GGA-PBEsol predicts that a two-dimensional structure of Sb2TaNbS8 has a work function of 5.62 eV.

r²SCAN gives ordered Hf0.25Ti0.75Si (P2_1/m) (P21/m site ordering, fraction of unlike pairs = 40%) an enthalpy of formation of -0.80 eV/atom.

r²SCAN predicts that Ba4MnRe2O12 (R-3m) has a magnetization M of 0.26 Bohr magnetons per atom.

GGA-PBEsol predicts that NaLiB2F8 (Amm2) has a distance from boron to the furthest atom in its first coordination sphere of 1.417 Å.

PET-OMAD-S+D3(BJ) (machine-learned potential) gives tetragonal rutile stannic oxide a lowest zone-center optical phonon frequency (negative if imaginary) of 33.91 cm^-1.

PBE+U gives Tl3Cr2SbO6 (C2/m) a max. atomic spin moment ms of 2.990 Bohr magnetons.

LDA+SOC gives AlB2-type ThAl2 a bulk modulus of 95 GPa.

revPBE gives ordered Sc0.6In0.4N (I4/mmm) a harmonic average of the effective mass of holes over crystal directions of 0.549 m_0.

GGA-PBE gives Pt10AuAlP2 (Pmmm) (+2.25% (001) biaxial strain) a strain energy Es of 8.042 meV atom⁻¹ and an average in-plane stress (σxx + σyy)/2 (tensile > 0) of 3.312 GPa.

B3LYP predicts that Cu2ScAlO4 (P-3m1) has a calculated direct gap Eg,dir of 4.127 eV.

Experiment gives SrCl2 (Fm-3m) a band gap of 7.5 eV (Cl K and L2). GW (G₀W₀@PBE) gives cubic strontium chloride a calculated direct gap Eg,dir of 7.958 eV.

r²SCAN gives RbInMn2F10 (Pmma) a max. atomic spin moment ms of 3.860 Bohr magnetons.

SCAN gives MoAl2 (I4_1/amd) (under 4 GPa) a D(E) averaged from about 0.4 eV below to about 0.4 eV above EF of 0.660 states/eV per atom.

GGA-PBE gives LuYSc2O6 (R32) a harmonic average of the effective mass of holes over crystal directions of 0.767 m_0.

PET-MAD-S 1.6 (machine-learned potential) predicts that CsKAgInCl6 (P4_2/mmc) has a cell volume per atom of 28.5 Å³/atom.

PET-OMat-S (machine-learned potential) predicts that MnFe2Pd4Ni5 (Pmm2) (-2% (001) biaxial strain) has a cell volume per atom of 12.5 Å³/atom.

GGA-PBEsol gives lanarkite-type dilead molybdate (+3% strain along the [100] axis, no transverse cell relaxation) a mean nearest-neighbour distance of 1.972 Å, a minimum first-shell distance around O of 1.766 Å and a distance from oxygen to the furthest atom in its first coordination sphere of 2.310 Å.

GGA-PBE gives β′-AuZn (under 5 GPa) a D(E) averaged from about 0.2 eV below to about 0.2 eV above EF of 0.228 states/eV per atom and an average vF of 15.34 10⁵ m/s.

GGA-PBEsol predicts that a two-dimensional structure of SnO (stannous oxide) (+4% equibiaxial in-plane strain) has a strain energy Es of 23.63 meV atom⁻¹ and an average in-plane stress σ2D (+ tensile, − compressive) of 2.539 N/m.

PET-MAD-S 1.6 (machine-learned potential) gives ordered Si0.5Ge0.25Sn0.25 (P-4m2) a lowest zone-center optical phonon frequency (negative if imaginary) of 87.23 cm^-1.

GGA-PBEsol predicts that YScInN3 (P3m1) has a unit-cell parameter a of 3.322 Å, a cell parameter along the c axis of 7.950 Å, a mass density of 6.353 g cm⁻³, a mean nearest-neighbour distance of 2.306 Å, a minimum first-shell distance around In of 2.327 Å and a distance from indium to the furthest atom in its first coordination sphere of 2.357 Å.

PW91 predicts that BaPb3Al2Bi2O12 (I4mm) (remark: doubtful: it includes the strain energy of another functional's geometry) has an enthalpy of formation of -1.66 eV/atom.

GGA-PBEsol predicts that Li4CaCdSi2 (R-3m) has a C33 of 82.35 GPa, a C44 of 10.77 GPa, a polycrystalline Poisson's ratio ν (Hill average) of 0.324, an aggregate compressional wave velocity VP of 4.791 km s⁻¹, a polycrystalline transverse sound velocity of 2.445 km s⁻¹ and an elastic Debye temperature θD of 319.5 K.

Experiment gives unstrained BaPb3 (Mg3In type, R-3m) a density of 9.62 g/cm³ (single crystal, X-ray density, single-crystal X-ray diffraction). Experiment gives unstrained BaPb3 (R-3m) a = 7.291, c = 25.644 Å (diffraction). LDA predicts that BaPb3 (R-3m) (under uniaxial strain of +2% in the [0001] direction) has a unit-cell parameter a of 7.149 Å, a cell parameter along the c axis of 25.69 Å, a mass density of 9.973 g cm⁻³, a mean nearest-neighbour distance of 3.343 Å, a minimum first-shell distance around Ba of 3.575 Å and a distance from barium to the furthest atom in its first coordination sphere of 3.647 Å.